DFT results

crystal; space group; system; functional; mean atomic volume [Å3/atom]; experiment
rhombohedral CaMgPH; R-3m, #166; -1% biaxial strain in the (0001) plane; TPSS; 18.4; -
argutite (germanium dioxide); -; -; r²SCAN; 9.3; volume = 9.26 Å³/atom (diffraction)
orthorhombic strontium metaborate (SrB2O4); Cccm, #66; -; r²SCAN; 10.8; SrB2O4 (Pbcn): volume = 12.26 Å³/atom (293 K, diffraction)
ZrPtS4; P2/m; -1% uniaxial strain along [001]; HSE06+D3; 20.8; -